formula; space group; system; theory; remark; result; measured
GeSi; P3112; -; r²SCAN+rVV10; -; "density 3.65 g/cm³; energy above competing phases 78 meV/atom; cohesive energy 4.36 eV/atom"; -
corundum-type Ga2O3; -; temperature: 300, bands: hse06, carriers: electrons, doping: 19; AMSET (r²SCAN's bands fitted to HSE06's, with spin-orbit coupling); -; "mobility of electrons at 300 K by AMSET 340 cm²/(V s); mobility of electrons at 300 K by AMSET along the second-best axis 346 cm²/(V s); share of polar phonons in the pure crystal's scattering of electrons at 300 K 93 %; rate at which polar phonons scatter electrons in the pure crystal at 300 K 18.3 per ps; mobility with 10¹⁹ electrons per cm³ at 300 K by AMSET 203 cm²/(V s); conductivity with 10¹⁹ electrons per cm³ at 300 K by AMSET 325 S/cm"; Ga2O3 (α (corundum), R-3c): electron mobility 31.5 cm²/(V s) (film, Si-doped n-type, heteroepitaxial, mist-CVD)
GeAs2; Pnma; -; r²SCAN+rVV10; -; formation energy 0.04 eV/atom; -
B1 CaTe; -; -; r²SCAN; -; magnetic moment 0.00 μB/atom; -
DySb2AsSe6; P21/m; -; r²SCAN+rVV10; 4f levels left out; calculated band gap 0.42 eV; -
Ti-Ta-Re compound TiTaRe2; P4/mmm; -; r²SCAN; -; volume 15.6 Å³/atom; -
Zn3Mn2FeSn6N12; I-4; -; r²SCAN; -; volume 13.7 Å³/atom; -
Tl2InAlTe4 (thallium indium aluminum telluride); P4/nbm; temperature: 300; Boltzmann equation in r²SCAN+rVV10; -; "mean lattice thermal conductivity at 300 K by the Boltzmann equation in r2SCAN 0.38 W/(m K); lattice thermal conductivity in its worst direction at 300 K by the Boltzmann equation in r2SCAN 0.23 W/(m K); ratio of the best direction's lattice thermal conductivity to the worst's at 300 K by the Boltzmann equation in r2SCAN 2.93; mean width of the phonons, as a share of their frequency, at 300 K by the Boltzmann equation in r2SCAN 7.52 %; share of the lattice thermal conductivity that is tunnelling between modes at 300 K by the Boltzmann equation in r2SCAN 21.64 %"; -
BiVO4 (bismuth vanadium oxide); I-42m; -; r²SCAN; -; volume 13.7 Å³/atom; BiVO4 (Pbcn): volume 13.44 Å³/atom (diffraction)
Co3Ni4CuSi16; R-3m; -; r²SCAN; -; volume 12.8 Å³/atom; -
Mg2Mn(CN2)3; C2/m; -; r²SCAN; -; "density 2.80 g/cm³; energy above competing phases 3 meV/atom; cohesive energy 5.45 eV/atom"; -
MgSc3CrZr3N8; R-3m; wavelength: 633, thickness: 10; r²SCAN, from the optical spectrum; -; plasma energy of the free electrons 4.42 eV; -
NaTaNb2O5F6; C2/c; -; r²SCANh; -; "electronic permittivity 2.98; lowest optical vibration at Γ 28 cm⁻¹; highest vibration at Γ, with the longitudinal shift 963 cm⁻¹"; -
Na2TiCl6; P-3m1; -; r²SCAN+rVV10; -; formation energy -1.98 eV/atom; -
Ni3B (nickel boride); R-3c; -; GGA-PBEsol; -; "shear modulus 57 GPa; Young's modulus 157 GPa"; -
Bi2Se3 (bismuth selenide); Fddd; (001) facet; r²SCAN+rVV10; -; surface energy 0.33 J/m2; -
Cu2Ga2SeS3; C2; -; r²SCAN; -; formation energy -0.67 eV/atom; -
NaBi2CuTe4 (sodium bismuth copper telluride); R3m; -; r²SCANh; -; volume 31.3 Å³/atom; -
Te2Se; C2; temperature: 900, bands: hse06, carriers: electrons, doping: 19; strained cells' levels (r²SCAN, without spin-orbit coupling); -; electrons' deformation potential 2.4 eV; -
Zn2AuInTe4 (zinc gold indium telluride); I-4; -; HSE; -; calculated band gap 0.96 eV; -
Mg14Ti7O12N9; P-3m1; -; r²SCAN; -; formation energy -2.46 eV/atom; -
tetragonal PbTiO3; P4mm; -; DD-r²SCANH with spin-orbit coupling; -; calculated band gap 3.39 eV; -
NaCaSnCl5 (sodium calcium tin chloride); Cm; -; r²SCAN+rVV10; -; formation energy -1.97 eV/atom; -
ZrTa2; P-3m1; spin-orbit: if heavy; Eliashberg theory (on r²SCAN's linear response, with PBEsol's spin-orbit correction); -; "superconducting temperature by isotropic Eliashberg theory in r2SCAN, with any correction for spin-orbit coupling 14.0 K; superconducting temperature by anisotropic Eliashberg theory in r2SCAN, with any correction for spin-orbit coupling 14.3 K; electron-phonon coupling λ 1.66; logarithmic mean energy of the phonons that couple 9.6 meV; Sommerfeld coefficient γ in r2SCAN, with any correction for spin-orbit coupling 26.37 mJ/(mol K²); London penetration depth without defects in r2SCAN, with any correction for spin-orbit coupling 67 nm"; -